Computed values

According to HISS+SOC, AgCu2AuSn2 (I4mm) (+5.4% shear strain between [110] and [001]) has a calculated bandgap energy of 0.00 eV.

At the r²SCAN level, Ga2AlP2N (Cm) shows a calculated bandgap energy of 0.78 eV.

According to HSEsol, Ga5AlP6 (P31m) has a calculated bandgap energy of 2.13 eV.

According to LDA, ordered Si0.5Sn0.5 (P-6m2) (-1% (0001) biaxial strain) (remark: doubtful: the gap is so narrow that the bands may be crossed or inverted) has a calculated bandgap energy of 0.06 eV.

At the HSE06 level, In4NSb3 (Cm) shows a calculated bandgap energy of 0.00 eV.

According to HSE06, Mg2Ga2PN (Imma) has a calculated bandgap energy of 0.00 eV.

According to HISS, PbSiO4 (Cmmm) has a calculated bandgap energy of 2.80 eV.

According to r²SCAN+SOC, BaCu2Ni (R3m) (lattice parameters set to BaIr2Ni values) has a calculated bandgap energy of 0.00 eV.

According to GW (G0W0@HSE06), K2NiF4-type rubidium tetrafluorozincate has a calculated bandgap energy of 8.70 eV.

At the r²SCAN level, TaSn (I4/mmm) (on the lattice of VSn) shows a calculated bandgap energy of 0.00 eV.

According to HISS+SOC, LaIr (Cmcm) has a calculated bandgap energy of 0.00 eV.

At the DD-PBE0 level, WMo2Se2Te4 (P-6m2) (-3% (0001) biaxial strain) shows a calculated bandgap energy of 0.85 eV.

At the HSE06 level, Hf2TaNbC4 (I4/mmm) shows a calculated bandgap energy of 0.00 eV.

According to r²SCAN, Sc3Si5 (P-62m) has a calculated bandgap energy of 0.00 eV.

According to AM05, Al4PAs2Sb (P-42m) has a calculated bandgap energy of 0.56 eV.

At the r²SCAN level, LiYSSe (R3m) shows a calculated bandgap energy of 2.18 eV.

At the HSEsol level, Ba3NiO4 (R-3c) shows a calculated bandgap energy of 3.37 eV.

When unstrained NbS2 (2H, P63/mmc) is measured, the band gap is 0 eV (a metal, no gap). According to HSE06+D3(BJ), 2H-niobium(IV) sulfide (P63/mmc) (+1.2% (0001) biaxial strain) has a calculated bandgap energy of 0.00 eV.

According to HISS, Al2S2ClBr (Cm) (+1.2% (010) biaxial strain) has a calculated bandgap energy of 5.02 eV.

At the HSE06 level, MoNiAl2 (Fm-3m) (+3% biaxial strain in the (001) plane, other dimensions held) shows a calculated bandgap energy of 0.00 eV.

According to DD-r²SCANH, CuGaC4N4 (P-43m) has a calculated bandgap energy of 6.51 eV.

When unstrained MoTe2 (2H, P63/mmc) is measured, the band gap is 1.0 eV. At the evGW0@PBEsol level, 2H-molybdenum(IV) telluride (P63/mmc) (shear strain of +1.5% between the [1-100] and [0001] directions) shows a calculated bandgap energy of 0.98 eV.

At the HSE06 level, LiBaAs (P-6m2) shows a calculated bandgap energy of 1.25 eV.

When unstrained BaF2 (fluorite, Fm-3m) is measured, the band gap is 10.59 eV (low temperature). At the GW (G0W0@r²SCAN) level, frankdicksonite (barium difluoride) (+0.8% (110) biaxial strain) shows a calculated bandgap energy of 9.79 eV.